First-principles data

| Compound | Symmetry | System | Functional | Remark | Computed minimum direct energy gap [eV] | lab value |
|---|---|---|---|---|---|---|
| WMoO₆ | P4/nmm | -0.5% equibiaxial strain in (001) | DFT-r2SCAN | - | 0.472 | - |
| rock-salt LiBr | Fm3̄m | at 3 GPa | PW91 | - | 5.355 | LiBr (Fm-3m) at ambient pressure: band gap = 7.6 eV |
| GaAlN₂ | P3m1 | -1.5% [0001] uniaxial strain | HSE06@PBE | - | 3.966 | - |
| anatase TiO₂ | I4₁/amd | - | B3LYP | - | 4.139 | smallest direct gap = 3.98 eV (anatase, experiment quoted from earlier work) |
| ScZnAlO₄ | R3m | +2% equibiaxial strain in (0001) | DFT-HSE06 | - | 5.067 | - |
| NaGeI3 | R3m | - | GW (G0W0 from PBE) | - | 1.788 | - |
| hexagonal WSi₂ | P6₂22 | -1.5% equibiaxial strain in (0001) | DFT-PBEsol | doubtful: the gap is so narrow that the bands may be crossed or inverted | 0.661 | - |
| Ta2O5 | I4/mmm | at 2.5 GPa | r2SCAN+rVV10 | - | 2.137 | Ta2O5 (Amm2) at ambient pressure: band gap = 4.0 eV (powder, diffuse reflectance) |
| RuFeS4 | P2/m | +1.5% biaxial strain in the (010) plane | DFT-PBE | - | 0.979 | - |
| Sc2GaN3 | P-3m1 | -2.25% biaxial strain in the (0001) plane | GW (G0W0 from PBE) | - | 2.874 | - |
| TaNb₂VO₁₀ | Pm | uniaxial ε_[010] = +2%, ε⊥ = 0 | HSEsol | - | 3.084 | - |
| SiGe | Imm2 | - | DFT-PBE | - | 0.371 | - |
| MgH₂MoO₅ | P1̄ | uniaxial ε_[001] = +2%, ε⊥ = 0 | DFT-PBE | - | 4.101 | - |
| zinc-blende HgS | - | in the unit cell of CdS | HSE03 | - | 0.267 | HgS (F-43m): optical gap = 0.54 eV (film, absorption edge from transmission and reflection) |
| InAl2P2As | P3m1 | +3.38% shear strain between [1-100] and [11-20] | HSEsol | - | 1.510 | - |
| Cd₂OS | P3m1 | - | DFT-HSE06 | - | 0.560 | - |